We ran DFT (PBEsol) on Ni substituting for Al (site 1 of 2) in GaAlP2 (Cm) (12.5% Ni) and found that its lattice constant a is 12.70 angstrom, its b-axis length is 3.841 angstrom, its cell parameter along the c axis is 6.647 angstrom, its ⟨d⟩ from the doped site to its 4 NNs is 2.211 angstrom and its volumetric strain based on volume per atom is -1.552 %.
When hexagonal PSc (P63/mmc) is calculated with PET-MAD-S 1.6 (machine-learned potential), the atomic volume is 19.2 Å³/atom. Experiment gives PSc (Fm-3m) a volume of 18.74 Å³/atom (diffraction).